Simulation summary

According to GGA-PBEsol, monoclinic Ni4ZrSrP4 (C2/m, no. 12) (at 3 GPa) has an a-axis lattice constant of 10.03 Å, a lattice parameter b of 3.786 Å, a cell parameter along the c axis of 7.625 Å, a density ρ of 6.658 g cm⁻³, a mean nearest-neighbor separation of 2.335 Å and a shortest Ni nearest-neighbour distance of 2.181 Å.

At the r²SCAN level, Ba2MnNiO6 (P4/mmm) shows a magnetic moment per atom of 0.48 μ_B/atom.

According to PBE0@PBE, tetragonal Y2MgGeO6 (P4/mmm, no. 123) has a calculated E_gap of 5.31 eV.

According to PET-OMAD-S (machine-learned potential), AuIn2Sn2 (I4mm) has an E_f of -0.05 eV/atom.

According to GGA-PBEsol, trigonal MnMgTe2 (P3m1, no. 156) (remark: not the ground state) has an E_f of -0.33 eV/atom.

Measurements on AlN (P63mc) find a volume of 10.43 Å³/atom (diffraction). According to MACE-MPA-0+D3(BJ) (machine-learned potential), 2H-AlN has a mean atomic volume of 10.4 Å3/atom.

When GeTe (R3m) is measured, the optical gap is 0.8 eV (crystalline, approximate absorption edge, probably Burstein-shifted above the true gap). According to HSE, rhombohedral GeTe has a calculated E_gap of 0.94 eV.

According to GGA-PBEsol, orthorhombic AlIn2GaAs2Bi2 (Pmm2, no. 25) has a density ρ of 6.226 g cm⁻³, a mean nearest-neighbor separation of 2.609 Å, an a-axis lattice constant of 4.335 Å, a lattice parameter b of 8.802 Å, a cell parameter along the c axis of 6.249 Å and an average nearest-neighbor distance at the 4-coordinate Bi site of 2.779 Å.

According to GW (G0W0 from PBE), trigonal ordered AlSe0.75S0.25 (P3m1, no. 156) has a calculated smallest valence-to-conduction band gap at the same k-point of 3.346 eV.

At the SevenNet-0 (machine-learned potential) level, tetragonal VZrN2 (P4/mmm, no. 123) shows a bulk modulus B of 307 GPa.

At the r²SCAN level, hexagonal WZrN2 (P-6, no. 174) (-2% biaxial strain in the (0001) plane) shows an a-axis lattice constant of 5.167 Å, a cell parameter along the c axis of 5.929 Å, a density ρ of 11.01 g cm⁻³, a mean nearest-neighbor separation of 2.082 Å, a shortest Zr nearest-neighbour distance of 2.103 Å and a maximum distance from Zr to its first-shell neighbors of 2.231 Å.

According to PET-OMAD-S+D3(BJ) (machine-learned potential), Ga2TeSe (P-6m2) (-1% uniaxial strain along [11-20]) has a mean atomic volume of 25.3 Å3/atom.

According to DFT-LDA, trigonal ordered In0.5Ga0.5As (P3m1, no. 156) has a mean atomic volume of 24.8 Å3/atom.

According to GGA-PBE, Zn2SeTe (P3m1) has a density ρ of 5.300 g cm⁻³, a mean nearest-neighbor separation of 2.533 Å, an a-axis lattice constant of 4.205 Å, a cell parameter along the c axis of 6.903 Å and an average nearest-neighbor distance at the 4-coordinate Zn site of 2.581 Å.

According to DFT-LDA, a freestanding sheet of SnGeBi4Te8 (+2% uniaxial strain in its plane, at right angles to a shortest lattice vector, other dimensions held) (remark: doubtful) has a CBM depth below vacuum of 5.25 eV.

At the GGA-PBEsol level, RhPt (R-3m) (-0.8% biaxial strain in the (0001) plane) (remark: without LO-TO splitting) shows an ω_max(Γ) of 233 cm-1.

According to GGA-PBE, tetragonal ordered Cs0.6Na0.4Br (I4/mmm, no. 139) has an E_f of -1.69 eV/atom.

At the r²SCAN level, ScB2 (P6/mmm) (on the lattice of YB2) shows a wavenumber of the lowest-lying optical phonon at the Brillouin zone centre (negative if imaginary) of 255.9 cm-1.

At the r2SCAN+D3(BJ) level, corundum-type Rh2O3 (+3% biaxial strain in the (0001) plane, other dimensions held) shows a hole effective mass (harmonic mean over directions) of 2.265 m_0, a ΔE vs. the undeformed cell of 32.40 meV per atom and an average of the two in-plane principal stresses (tension taken as positive) of 15.38 GPa.

At the r²SCAN level, rhombohedral TiScCN (R3m, no. 160) shows an electronic DOS in a window of about ±0.2 eV centered on the Fermi energy of 0.090 states/eV per atom.

At the GGA-PBE level, tetragonal Al8CoY2 (P4/mmm, no. 123) (on the lattice of Y2CoGa8) shows an electronic DOS in a window of about ±0.4 eV centered on the Fermi energy of 0.333 states/eV per atom.

At the PET-MAD-S 1.6+D3(BJ) (machine-learned potential) level, trigonal ordered CaCl1.5Br0.5 (P3m1, no. 156) (remark: without LO-TO splitting) shows an ω_max(Γ) of 295 cm-1.

Experiment gives unstrained PdCo (phase not stated) an ordered moment of 2 μB (for Co, neutron diffraction). According to GGA-PBEsol, orthorhombic PdCo (Cmmm, no. 65) (-2% uniaxial strain along [001]) has an electronic DOS in a window of about ±0.2 eV centered on the Fermi energy of 0.993 states/eV per atom, a spin polarization near the Fermi level of -72.91 %, a maximum local spin moment of 1.879 μ_B, a ΔE vs. the undeformed cell of 2.171 meV per atom and a σ_uniaxial (tensile > 0) of -2.602 GPa.

At the PBE+D3(BJ) level, tetragonal InPb2 (I4/mmm, no. 139) shows a mean atomic volume of 29.9 Å3/atom.

According to DFT-LDA, AgCuSn (I4/mmm) (-1.2% uniaxial strain along [110]) has a calculated E_gap of 0.00 eV.

According to r²SCAN, Li5FeNi4O10 (R-3m) has a maximum local spin moment of 4.100 μ_B.

According to LAK, monoclinic Zn2HgCdS4 (Cm, no. 8) (remark: doubtful: it includes the strain energy of another functional's geometry) has an E_f of -0.76 eV/atom.

At the GGA-PBEsol level, monoclinic TiNiLi2S4 (P2/m, no. 10) shows a calculated E_gap of 0.00 eV.

At the r²SCAN level, monoclinic ordered Ge0.5Sn0.5O2 (P21, no. 4) (remark: doubtful) shows a hole effective mass (harmonic mean over directions) of 4.870 m_0.

At the PBE+D3(BJ) level, trigonal Nb3WS7Se (P3m1, no. 156) (at 3 GPa) shows an a-axis lattice constant of 3.245 Å, a cell parameter along the c axis of 23.37 Å, a density ρ of 5.970 g cm⁻³, a mean nearest-neighbor separation of 2.447 Å, a shortest S nearest-neighbour distance of 2.419 Å and a maximum distance from S to its first-shell neighbors of 2.449 Å.

At the r²SCAN level, triclinic Zr7N4O8 (P-1, no. 2) shows an a-axis lattice constant of 6.167 Å, a lattice parameter b of 6.222 Å, a cell parameter along the c axis of 6.426 Å, a density ρ of 5.831 g cm⁻³ and a mean nearest-neighbor separation of 2.101 Å.

According to r2SCAN+rVV10, Ga4PBi2Sb (I-42m) (+4.5% uniaxial strain along [001]) has a mean atomic volume of 28.0 Å3/atom.